First-principles data

Within GGA-PBE, a (110) slab of B31 nickel monosilicide (8.4 Å thick) is found to have a density of states within about 0.2 eV of the Fermi level of 0.387 states/eV per atom.
Within r²SCAN, aluminum nitride (AlN) (Fm-3m) is found to have a lattice constant a of 4.034 Å. Measurements on it find a = 4.05 Å (rock-salt).
Ga4PAs2Sb (P-42m) was studied in r²SCAN, where its elastic Debye temperature equals 342.2 K.
Within r²SCAN, Sn2Si2GeC3 (R3m) (remark: doubtful: it includes the strain energy of another functional's geometry) is found to have an energy of mixing from SnSiGe2 and SnSiC2 in the R3m structure of 98.26 meV/atom.
Within BLYP, a (11-20) slab of vanadium nitride (VN) (P63mc) (7.4 Å thick) is found to have a surface energy of 1.19 J/m².
Within HSE06@PBE, a (11-20) slab of GeSeSn2Te2 (P3m1) (6.4 Å thick) is found to have a theoretical smallest direct gap of 0.883 eV.
Within PBE+D4, a (110) slab of rock salt rubidium hydride (8.4 Å thick) is found to have a theoretical smallest direct gap of 2.633 eV. As measured, bulk RbH (Fm-3m) has an optical gap of 4.91 eV (at an unstated temperature, by optical transmission).
HfO6PbSrTi (I-4) was studied in LDA+U (remark: doubtful), where its hole mass (harmonic mean over directions) equals 1.148 m_e.
Within GGA-PBEsol, Co2Fe3Ni3 (Pm) is found to have a formation energy of 0.01 eV per atom.
A (110) slab of CNNbTi (P4/mmm) (6.6 Å thick) was studied in GGA-PBE, where its work function equals 3.35 eV.
Within PBE+D3(BJ), a free-standing 2D crystal of HfS4Zr (C2/m) (N = 2 layers) is found to have an ionization potential of 6.35 eV.
Within r²SCAN, PtAuBiSn (P3m1) is found to have a volume of 23.1 Å³ per atom.
LaAgF4 (R-3m) was studied in HSE06@PBE, where its theoretical smallest direct gap equals 4.465 eV.
Within GGA-PBE, the (0001) surface of Pt2Sn3 (P63/mmc) (13.0 Å film) is found to have a density of states within about 0.2 eV of the Fermi level of 0.432 states/eV per atom.
Ce7La (Fm-3m) was studied in GGA-PBEsol, where its bulk modulus equals 46 GPa.
Within TPSS, chalcopyrite ZnSiP2 (I-42d) (remark: doubtful: it includes the strain energy of another functional's geometry) is found to have a formation energy of -0.31 eV per atom. When it is measured, the formation enthalpy is -123.9 kJ/mol.